compound  symmetry  case  theory  remark  result  experiment
cubic Ba2GdSbO6  Fm-3m, #225  -  DFT (PBE)  -  volume per atom 15.7 A^3/atom  -
cubic Ce3TlN  Pm-3m, #221  -  DFT (r2SCAN)  -  volume per atom 25.0 A^3/atom  -
trigonal Cs2Tc(PO4)2  P-3, #147  -  DFT (r2SCAN)  -  total magnetic moment per atom 0.00 μB per atom  -
monoclinic MgS2O7  P2_1, #4  gap: G0W0, wavelength: 589, thickness: 500  r²SCAN with independent particles and G0W0's gap, where absorption reaches 1 per μm  0.82 eV above the gap  E(α = 1 μm⁻¹) 10.92 eV  -
rhombohedral ZnTe  R3m, #160  -  DFT (PBE)  -  volume per atom 26.5 A^3/atom  ZnTe (F-43m): volume 28.08 Å³/atom (diffraction)
NaHfI5  Pnna  -  DFT (r2SCAN)  -  ρ 4.87 g/cm3; energy above the convex hull of competing phases 28 meV/atom; E_coh per atom 3.11 eV/atom  -
Lu2Ir6B  P4/mmm  -  DFT (r2SCAN)  -  volume per atom 15.1 A^3/atom  -
cubic CaTe  Pm-3m, #221  -  r²SCAN+rVV10  -  volume per atom 29.6 A^3/atom  CaTe (Fm-3m): volume 31.93 Å³/atom (diffraction)
tetragonal La2CrO4  I4/m, #87  -  r²SCAN+U  -  volume per atom 16.8 A^3/atom  -
orthorhombic CsBiHf2O6  Pmm2, #25  -  DFT (r2SCAN)  -  ρ 9.01 g/cm3; energy above the convex hull of competing phases 56 meV/atom; E_coh per atom 6.08 eV/atom  -
monoclinic Mn2ScO5(OH)  Cm, #8  -  derived from a Pourbaix diagram (r²SCAN+rVV10, with tabulated energies of ions and oxides)  -  largest thermodynamic driving force for aqueous decomposition at pH 14 over the 0.6 to 1.5 V potential window, normalized per Mn atom 0.49 eV  -
monoclinic Li4BO2I3  C2, #5  -  DFT (PBE)  -  E_f -1.66 eV/atom  -
orthorhombic Cs2Co2O5  Cmce, #64  -  r²SCAN+U  -  volume per atom 20.7 A^3/atom  -
trigonal YAl3Si  P3m1, #156  -  DFT (PBE)  -  ρ 3.10 g/cm3; E_coh per atom 4.02 eV/atom; DOS(EF) 0.30 per eV per atom  -
rhombohedral LiSiB3  R-3m, #166  -  DFT (PBE)  -  calculated band-gap energy 2.31 eV  -
La3SbTe3  Cc  -  r²SCAN+rVV10  -  E_f -1.80 eV/atom  -
trigonal NaVMoCl6  P312, #149  -  DFT (PBE)  -  volume per atom 26.7 A^3/atom  -
orthorhombic K2CrIr3As4  C222, #21  -  DFT (r2SCAN)  -  volume per atom 21.9 A^3/atom  -
RbAg2VSe4  Pma2  -  r²SCAN+rVV10  -  total magnetic moment per atom 0.00 μB per atom  -
rhombohedral Cs3MoO3  R-3, #148  compare: mixture  PBE against the same mixture  -  energy above the competing phase assemblage with the Perdew-Burke-Ernzerhof functional 96 meV/atom  -
tetragonal Ag2PbHg2O4  P4/nbm, #125  -  r²SCAN+rVV10  -  E_f -0.46 eV/atom  -
rhombohedral LiMnCrF6  R3, #146  -  DFT (PBE)  -  ρ 3.39 g/cm3; energy above the convex hull of competing phases 1 meV/atom; E_coh per atom 4.46 eV/atom  LiMnCrF6 (trigonal, P321): density 3.64 g/cm³ (pycnometry)
rhombohedral Li3Ni2Mn3O8  R-3, #148  -  r²SCAN+rVV10  -  calculated direct band gap 0.99 eV  -
orthorhombic Y2MnFeO7  Imma, #74  -  r²SCAN+U  -  calculated band-gap energy 0.00 eV  -